Cu3In2GaSe6 (C2) | hybrid DFT (HSE06) | calculated minimum direct band gap 0.99 eV | calculated SOC-corrected band gap 0.91 eV
Nb2PtTe6 (C2/m) | r2SCAN+D4 | bulk modulus 30 GPa
Sb1 Tc1 (P213) | DFT (r2SCAN) | enthalpy of formation 0.12 eV per atom
Al2 Ge3 P8 Zn3 (I-43m) | r2SCAN+rVV10 | magnetization M 0.00 μB per atom
NaNi2CoO4 (P21/m) | r2SCAN+U+rVV10 | magnetization M 0.00 μB per atom
ScZr4N (C2/c) | DFT (r2SCAN) | magnetization M 0.00 μB per atom
caesium chromate (P-3m1) | r2SCAN+U | volume 22.2 Å³/atom [experiment: Cs2CrO4 (Pnma): volume = 20.71 Å³/atom (diffraction)]
half-Heusler TaFeSb (F-43m), elements: metals | DFT (r2SCAN) | formation energy E_f of the most favorable swap defect between two different elements 3.10 eV